At the HSE06 hybrid DFT level, CoNi [Pmma, #51] shows a DOS near EF (about ±0.2 eV) of 0.408 states/eV per atom, a DOS spin polarization near EF of -51.17 % and a maximum local spin moment of 2.158 μB. When CoNi (alloy, Fm-3m) is measured, the ordered moment is 1.8 μB (for Co, neutron diffuse scattering). At the HSE06 hybrid DFT level, Ir7Al [I4/mmm, #139] (same cell size and shape as Ni7Al) shows a DOS near EF (about ±0.2 eV) of 0.404 states/eV per atom. At the WC+SOC level, Pd2Cu2Sn [C2/m, #12] ((001) biaxial strain, ε∥ = +3%, ε⊥ = 0) shows a DOS near EF (about ±0.2 eV) of 0.419 states/eV per atom. According to DFT (PBEsol), Ba2IrNiZn6 [R-3m, #166] ([1-100] axis strained uniaxially by -1%) has a DOS near EF (about ±0.2 eV) of 0.448 states/eV per atom, a total energy per atom referenced to zero strain of 0.264 meV per atom and a uniaxial tensile stress (negative in compression) of -0.403 GPa.